Computed values

With PBEsol, we obtain for hexagonal TaP (P63/mmc) a density of states N(E) averaged over approximately EF ± 0.4 eV of 0.337 states/eV per atom. Calculations on the (11-20) surface of Ga2PAs (P3m1) (7.9 Å film) with PET-OMAD-S (machine-learned potential) yield a surface energy σ of 0.7 J/m². With PBE, we obtain for the (001) surface of Hg (Im-3m) (3.8 Å film) a surface energy σ of 0.1 J/m². With PBEsol, we obtain for the monoclinic Ti2Mo3 (100) surface (C2/m) (film 12.7 angstroms in thickness) a surface energy σ of 2.5 J/m². With PET-MAD-S 1.6 (machine-learned potential), we obtain for the orthorhombic SiO2 (100) surface (Pna21) (film 12.7 angstroms in thickness) a surface energy σ of 2.2 J/m². When SiO2 (amorphous) is measured, the mean surface energy is 0.27 J/m² (surface enthalpy). With BLYP, we obtain for a neutral vacancy on the Al sublattice (VAl) in tetragonal Na2Al2SiGe (P4mm) (24 atoms per supercell) a density of states N(E) averaged over approximately EF ± 0.4 eV of 0.237 states/eV per atom. Calculations on rhombohedral MgSnBi2 (R3m) with SevenNet-l3i5 (machine-learned potential) (remark: without LO-TO splitting) yield a highest phonon wavenumber at q = 0 (without LO–TO splitting) of 210 cm-1. With vdW-DF2, we obtain for Sb incorporated on the S sublattice (SbS) in hexagonal HfSTe (P-6m2) (substitution level 1/8) a density of states N(E) averaged over approximately EF ± 0.4 eV of 0.416 states/eV per atom. Calculations on the orthorhombic Bi2Se3 (100) surface (Pnma) (film 11.7 angstroms in thickness) with MS2 yield an electron affinity of 4.3 eV. Calculations on a free-standing 2D crystal of monoclinic TaSe2 (C2/m) (2-layer) with PBE+D3(BJ) yield an average nearest-neighbor distance of 2.562 angstrom, a height difference Δz between the highest and lowest atoms of 9.648 angstrom and a mean layer spacing of 6.124 angstrom. Calculations on tetragonal Cu8O3S (P-42m) with PBEsol yield a lattice constant a of 4.334 angstrom and a c-axis length of 8.955 angstrom. With PBE, we obtain for orthorhombic Ag2S (Cmcm) a calculated lowest direct band-gap energy E_dir of 1.215 eV. As measured, Ag2S (P21/c) has a band gap of 1.1 eV (approximate). With PBE, we obtain for the (001) surface of MnP-type NiSi (Pnma) (5.5 Å film) a work function φ of 4.4 eV. Experiment gives NiSi (Pnma) a work function of 4.82 eV. With PBE, we obtain for a (001) film of InI (about 12 Å thick) an electron affinity of 3.6 eV. Calculations on a neutral vacancy on the Ti sublattice (VTi) in C54 TiSi2 (Fddd) (36-atom cell, Ti-rich growth conditions) with PBEsol yield a defect formation enthalpy ΔHf of 4.1 eV. Calculations on tetragonal ordered Ge0.5Si0.5O2 (I41md) with MACE-MPA-0 (machine-learned potential) yield a cell volume per atom of 9 Å³/atom. With PW91, we obtain for the orthorhombic ZrPtSi (001) surface (Pnma) (film 15.2 angstroms in thickness) an electron affinity of 3.5 eV. With PBE, we obtain for the (001) surface of diamond cubic Si (Fd-3m) (16.3 Å film, hydrogen-capped) a VBM depth below vacuum of 4.9 eV. Calculations on the rhombohedral Ca2N (11-20) surface (R-3m) (film 3.6 angstroms in thickness) with LDA (remark: doubtful: it includes the strain energy of another functional's geometry) yield a surface energy σ of 0.7 J/m². Calculations on KNa2CoF6 (Fm-3m) with PBEsol yield a formation enthalpy of -2.2 eV/atom. Calculations on a free-standing 2D crystal of monoclinic MoSSe (Cm) (layer number N = 1) with LDA (remark: doubtful: it includes the strain energy of another functional's geometry) yield a formation enthalpy of -0.9 eV/atom. Calculations on the (010) surface of Ti2HfCN2 (Imm2) (4.3 Å film) with RPBE yield a work function φ of 2.4 eV. With LDA, we obtain for orthorhombic HfB2 (Cmmm) a density of states N(E) averaged over approximately EF ± 0.4 eV of 0.094 states/eV per atom. Calculations on the monoclinic Bi3SbSe3Te3 (010) surface (Cm) (film 4.2 angstroms in thickness) with PBE yield a VBM depth below vacuum of 4.5 eV. With HSE06, we obtain for monoclinic In5GaSbPAs4 (Pm) (remark: doubtful: it includes the strain energy of another functional's geometry) a ΔH_mix relative to In5GaP2As4 (Pm) and In5GaSb2As4 (Pm) of 17.83 meV per atom. With r2SCAN, we obtain for perovskite NaSbO3 (Pnma) a cell volume per atom of 11 Å³/atom. Experimentally, NaSbO3 (Pnma) has a volume of 11.21 Å³/atom (diffraction). With r2SCAN, we obtain for the (10-10) surface of HfTa2O6 (P-3m1) (12.6 Å film) a density of states N(E) averaged over approximately EF ± 0.2 eV of 0.355 states/eV per atom. With BLYP, we obtain for the (010) surface of Ta2TiC3 (Immm) (8.9 Å film) a work function φ of 3.4 eV. Calculations on the fcc Cu (110) surface (film 3.9 angstroms in thickness) with MEAM (force field) yield a surface energy σ of 1.4 J/m². As measured, Cu (Fm-3m) has a mean surface energy of 1.72 J/m² (solid at melting point). Calculations on monoclinic ordered Hf0.5Zr0.5O2 (C2/m) with SevenNet-l3i5 (machine-learned potential) yield a formation enthalpy of -3.4 eV/atom. With PBEsol, we obtain for the (110) surface of Ti2ZnSn (Pmmm) (7.1 Å film) a density of states N(E) averaged over approximately EF ± 0.2 eV of 1.268 states/eV per atom. Calculations on the hexagonal diamond Sn (0001) surface (P63/mmc) (d_slab = 3.8 Å, hydrogen termination) with r2SCAN+SOC yield an electron affinity of 4.1 eV.